Calculated properties

monoclinic Ni₄GeB (space group P2₁/m) was studied in r²SCAN, where its magnetization M equals 0.00 μ_B/atom.

Within r²SCAN, the (110) surface of cubic Mn₃Co₈Si₅ (space group Pm3̄m) (remark: on the MnCo2Si side of (110), next to Co, Mn and Si) is found to have a r2SCAN activation energy for dissociation of adsorbed N₂ of 2.11 eV, a r²SCAN barrier height E_b for dissociative chemisorption of gaseous N₂ of 1.26 eV, an adsorption energy ΔE_ads of N₂ dissociated into neighboring fragments, calculated with r2SCAN of -0.86 eV and a r²SCAN transition state energy for dissociative chemisorption of N₂ of 1.261 eV.

Within HSE06, Ca7AgV8O16 (space group C2) is found to have a cell volume per atom of 11.5 Å³ per atom.

monoclinic AgHgBr₃ (space group C2/m) was studied in r²SCAN+D4, where its cell volume per atom equals 30.4 Å³ per atom.

The (101) surface of ScNiGe (space group Pnma) (no spin) was studied in r²SCAN, where its workfunction equals 3.47 eV.

cubic Pb2ScTaO6 (space group Fm-3m) was studied in r²SCAN (remark: with spin-orbit coupling), where its signed distance to the hull of all other phases (positive above) equals 50 meV per atom.

Ag12GaAl11Se12S12 (space group P1) was studied in r²SCANh, where its bandgap calculated with spin–orbit coupling (SOC) equals 2.66 eV, its D_calc equals 4.54 g cm⁻³ and its signed distance to the hull of all other phases (positive above) equals 8 meV per atom.

Within r²SCAN, the (210) surface of B2 ZrCo (space group Pm-3m) is found to have a specific surface energy of 2.27 J/m2.

The (211) surface of tetragonal Ti₃Si₂ (space group P4/mbm) was studied in RPBE, where its ΔE_H (RPBE) equals -1.11 eV.

Within r²SCAN, the (210) surface of orthorhombic Nb₃C (space group Pmmn) is found to have a workfunction of 3.94 eV.

monoclinic Ag₈Hg₄Sn₃MoSe₁₆ (space group Cm) was studied in HSE06, where its computed energy band gap equals 0.44 eV.

Measurements on CaC2 (P-1) find a volume of 16.32 Å³/atom (diffraction). tetragonal calcium carbide (space group I4/mmm) was studied in r²SCAN+rVV10, where its cell volume per atom equals 15.7 Å³ per atom.

Within r²SCANh, triclinic LaBi₇In₈O₂₄ (space group P1) is found to have a cell volume per atom of 14.0 Å³ per atom.

Within r²SCAN, the (110) surface of orthorhombic Y₃GaS₆ (space group Cmc2₁) (another cut of the same face) is found to have a specific surface energy of 0.63 J/m2.

Within r²SCAN, tetragonal HfMnPt₆ (space group P4/mmm) is found to have a compression modulus of 236 GPa.

Within r²SCAN, Tm2Cu2Pb (space group P4/mbm) is found to have a cell volume per atom of 20.5 Å³ per atom.